According to HSE06@PBE, SrAgSF (No. 129) (-3.6% uniaxial deformation along [001], cell otherwise fixed) has a calculated energy gap of 2.48 eV. According to HSE06+D3(BJ), beta-quartz SiO2 has a calculated Eg^dir of 7.693 eV. As measured, SiO2 (P42/mnm) has an optical gap of 8.75 eV (single crystal, 290 K, optical absorption threshold). At the GGA-PBE level, ferroelectric LiTaO3 (R3c) (+0.5% biaxial strain in the (0001) plane) shows a lattice parameter a of 5.219 Å, a c-axis length of 13.88 Å, a crystallographic density Dx of 7.175 g/cm3, an average nearest-neighbour interatomic distance of 1.960 Å, a min. Li–1NN distance of 2.079 Å and a longest Li bond length in the first coordination shell of 2.320 Å. Measurements on unstrained LiTaO3 (R3c) find a = 5.152, c = 13.778 Å (stoichiometric composition). Measurements on unstrained LiTaO3 (trigonal, R3c) find a density of 7.45 g/cm³ (single crystal, 298 K). According to r²SCAN, PbGe2SiS5 (No. 8) has a calculated energy gap of 0.81 eV.